r2SCAN run on ScVW2B6 (Amm2) finished: bulk modulus B0 = 290 GPa
r2SCAN+rVV10 run on NaI·2H2O (P-1) finished: average volume per atom = 14.8 Å³/atom [measured: volume 15.19 Å³/atom (100 K, diffraction)]
r2SCAN run on LuTiO3 (R32) finished: maximum atomic magnetic moment μ_max = 0.66 Bohr magnetons, spontaneous magnetization = 0.00 T, ferromagnetic stabilization energy relative to the lowest competing magnetic order = -5 meV per magnetic atom
r2SCAN run on BaCrPF (P4/nmm) finished: maximum atomic magnetic moment μ_max = 2.98 Bohr magnetons, spontaneous magnetization = 0.00 T, Fermi-level spin polarization magnitude = 0.0 %, ferromagnetic stabilization energy relative to the lowest competing magnetic order = -144 meV per magnetic atom
r2SCAN run on Sc6Be3Si8 (P-62m) finished: D_calc = 3.18 g cm⁻³, signed distance to the hull of all other phases (positive above) = -16 meV per atom, crystal binding energy relative to isolated atoms = 4.93 eV per atom, Fermi-level density of states = 0.30 per eV per atom
r2SCAN run on K2Se2 (P-62m) finished: calculated smallest direct gap = 1.55 eV
r2SCAN+rVV10 run on lanthanum nitride (Pnma) finished: net magnetic moment μ = 0.00 μB/atom
r2SCAN run on Rb2NbBr6Cl (Fd-3m), NM calculation finished: D_calc = 3.54 g cm⁻³, crystal binding energy relative to isolated atoms = 3.17 eV per atom
PBE run on CeHf3N5 (Cmcm) finished: calculated Eg = 0.00 eV
r2SCAN run on Zr2Pd2GaSb (R3m) finished: calculated Eg = 0.00 eV
r2SCAN+rVV10 run on MnNi6GeTe (Cmcm) finished: D_calc = 8.51 g cm⁻³, signed distance to the hull of all other phases (positive above) = 93 meV per atom, crystal binding energy relative to isolated atoms = 4.55 eV per atom, Fermi-level density of states = 0.59 per eV per atom
PBE run on CsTl(BF4)2 (I-4m2) finished: net magnetic moment μ = 0.00 μB/atom